Crystal  Space group  System  Functional  Remark  Result  measured
cubic tungstic oxide  -  -  MACE-MPA-0 (machine-learned potential)  without LO-TO splitting  highest Γ-point phonon frequency 576 cm⁻¹  -
NaI (sodium iodide)  Fm3̄m  -3% uniaxial strain along [111]  PBE+D3  -  conduction-band effective mass 0.27 mₑ  -
KLaRu₂O₆ (potassium lanthanum ruthenium oxide)  P4/mmm  -  PBE  doubtful  maximum spin magnetic moment on a single atom 0.281 μ_B  -
matlockite (PbFCl)  P4/nmm  at 2 GPa  r2SCAN  -  volume 19.7 A^3/atom  PbFCl (P4/nmm) at ambient pressure: volume = 20.32 Å³/atom (diffraction)
La₃Cr₅SiO₁₄  P3  -  PBE+U  -  formation energy from the elements -2.85 eV per atom  -
14H-carborundum  -  -  PET-OMAD-S (machine-learned potential)  -  formation energy from the elements -0.27 eV per atom  SiC (3C, F-43m): formation enthalpy = -62.7 kJ/mol (298 K)
HfNb₂TiO₈ (hafnium niobium titanium oxide)  Pm  -2.4% uniaxial strain along [100]  PBEsol  -  electronic DOS in a window of about ±0.4 eV centered on the Fermi energy 0.462 states/eV per atom; strain energy Es 2.658 meV/atom; longitudinal stress in uniaxial tension (+) or compression (−) -2.772 GPa  -
Mo₄S₅Se₃  Pm  -0.8% biaxial strain in the (001) plane  PBE+D3(BJ)  -  strain energy Es 2.066 meV/atom; average in-plane stress (tensile positive) -2.107 GPa  -